Calculations on AuCoHfLa [Amm2] with PET-OMat-S (machine-learned potential) yield an E_form of -0.31 eV per atom.
With PBE, we obtain for β-quartz GeO2 [P6222] a V/N of 16.8 Å³/atom. As measured, GeO2 (P42/mnm) has a volume of 9.26 Å³/atom (diffraction).
With SevenNet-0 (machine-learned potential), we obtain for BaFNZn [P4/nmm] (remark: without LO-TO splitting) an ω_max(Γ) of 412 cm⁻¹.
Calculations on MoSe8W3 [Pmm2] (+3.6% uniaxial strain along [010]) with HSE06@PBE yield a computed E_gap of 1.43 eV.
With PBE, we obtain for TaSbO5 [P2/m] (+2.4% biaxial strain in the (001) plane) (remark: doubtful: the gap is so narrow that the bands may be inverted) a reciprocal of the direction-averaged inverse hole effective mass of 1.814 mₑ.
With PBE, we obtain for CMoSiW [P3m1] (-1% biaxial strain in the (0001) plane) a V/N of 12.5 Å³/atom.
With MACE-MPA-0 (machine-learned potential), we obtain for Cd4S2SeTe [P3m1] an E_form of -0.57 eV per atom.
With PBEsol, we obtain for BaO6SrTi2 [I4mm] (remark: doubtful) a reciprocal of the direction-averaged inverse hole effective mass of 1.242 mₑ.
With PBEsol, we obtain for Ba2SnTiO6 [P4/mmm] (at 4 GPa) a computed minimum direct band gap of 2.096 eV.
Calculations on AsGaIn4Sb4 [R-3m] with r2SCAN yield a length of lattice vector a of 4.170 Å, a c-axis length of 52.27 Å, a mass density of 6.903 g cm⁻³ and an average nearest-neighbor distance ⟨dNN⟩ of 2.920 Å.
With HSE06, we obtain for AlCu2GaO4 [P-3m1] (+1.2% biaxial strain in the (0001) plane) a computed E_gap of 2.85 eV. Measurements on unstrained CuAl0.5Ga0.5O2 (alloy, R-3m) find a band gap of 2.84 eV (optical absorption).
Calculations on FeS2Se2Ti2 [C2/m] (at 10 GPa) with PBEsol yield an average DOS within approximately ±0.2 eV of the Fermi level of 0.467 states/eV per atom.
With MACE-MPA-0+D3(BJ) (machine-learned potential), we obtain for AgAl5Se8 [F-43m] a longitudinal sound velocity vl (polycrystalline) of 4.654 km/s, a transverse elastic wave velocity in the polycrystal of 2.098 km/s and a Debye temperature (elastic) of 253.8 K.
With rev-vdW-DF2, we obtain for Mo3Te8W [P-6m2] (+3% uniaxial strain along [0001]) a length of lattice vector a of 3.528 Å, a c-axis length of 28.99 Å, a mass density of 7.929 g cm⁻³, an average nearest-neighbor distance ⟨dNN⟩ of 2.734 Å, a d_min(Mo–first shell) of 2.733 Å and a d_max from Mo to its first coordination shell of 2.733 Å.
Calculations on orthorhombic PtSi with LDA yield a V/N of 14.7 Å³/atom. Measurements on it find a volume of 14.79 Å³/atom (diffraction).
Calculations on CdMg2O4Zn [P3m1] with PBE yield an electron effective mass of 0.24 mₑ.